| crystal | space group | system | theory | calculated bandgap [eV] | experiment |
|---|---|---|---|---|---|
| RbO₂Cl | Cmcm | [001]–[100] shear strain: +1.8% | hybrid DFT (HSE06) | 4.28 | - |
| SrC₂ (strontium carbide) | P4₂/mnm | - | DD-PBE0 | 4.30 | - |
| ordered Si₀.₅Ge₀.₁₂₅Sn₀.₃₇₅ | R3m | (0001) biaxial strain, ε = -2% | TM | 0.00 | - |
| BaBeSbH | P3m1 | - | TASK | 2.17 | - |
| WC-type molybdenum phosphide | - | (112̄0) biaxial strain, ε = -1% | hybrid DFT (HSE06) | 0.00 | unstrained MoP (P-6m2): band gap 0 eV (a metal, no gap) |
| Al₃PAsSb | C222₁ | - | PBE0+SOC | 2.38 | - |
| GaAlTe3 | R3c | - | DFT (r2SCAN) | 0.00 | - |
| ordered Sn₂.₅Ge₀.₅C₂ | I4̄ | - | r2SCANh | 1.02 | - |
| KInI₂ | R3m | - | hybrid DFT (HSE06) | 3.03 | - |
| InGa2Zn | Pmmm | - | HSE12 | 0.00 | - |
| Sc₂GaN₃ | P3̄m1 | - | hybrid DFT (HSE06) | 1.86 | - |
| Sr₂ZnAl₆ | C2/m | keeping the Ca₂ZnAl₆ lattice | HISS | 0.00 | - |
| CdAlSbSe | R3m | - | hybrid DFT (HSE06) | 1.25 | - |
| SrZn₂In | F4̄3m | keeping the SrMg₂In lattice | DFT (r2SCAN) | 0.00 | - |
| Sc₂HfZn | P4/mmm | - | mBEEF | 0.00 | - |
| 3R-tungsten disulfide | R3m | at 6 GPa | LMBJ | 0.87 | WS2 (3R, R3m) at ambient pressure: optical gap 2.07 eV |
| bcc potassium | - | (001) biaxial strain, ε = +2% | HISS | 0.00 | unstrained K (Im-3m): band gap 0 eV (a metal, no gap) |
| LaYGaGe | Amm2 | - | hybrid DFT (HSE06) | 0.00 | - |
| BaIr₂Cu | R3m | -3.6% equibiaxial strain in (0001), other strain components zero | r2SCAN+SOC | 0.00 | - |
| ordered KTe₀.₅Se₁.₅ | Cc | keeping the K₂TeS₃ lattice | DFT (LDA) | 1.72 | - |
| KAu₂PSe₄ | I222 | at 6 GPa | hybrid DFT (HSE06) | 0.66 | - |
| CaGa₂O₄ (calcium gallate) | P2₁ | - | DFT-PBEsol | 3.01 | - |
| NbIr₃ | Pm3̄m | - | WC | 0.00 | - |
| HgZn₇S₆Te₂ | P3m1 | - | hybrid DFT (HSE06) | 0.94 | - |
| InAl3B2As6 | P3m1 | - | DFT (LDA) | 0.00 | - |
| Ir₅Ag | P4/mmm | - | DFT-PBEsol | 0.00 | - |
| HP3-silicon disulfide | - | [001] axis strained uniaxially by -3% | hybrid DFT (HSE06) | 4.25 | - |
| SrAgP | P63/mmc | - | PBE0 | 1.50 | - |
| CaZrSe₂ | P6₃/mmc | - | hybrid DFT (HSE06) | 0.39 | - |
| MoN | P63/mmc | +1.5% uniaxial strain along [0001] | hybrid DFT (HSE06) | 0.00 | unstrained MoN (phase not stated): band gap 0 eV (a metal, no gap) |
| AlBSb₂ | Pmn2₁ | - | hybrid DFT (HSE06) | 0.47 | - |
| CsInS₂ | I4/mcm | - | AM05 | 2.25 | - |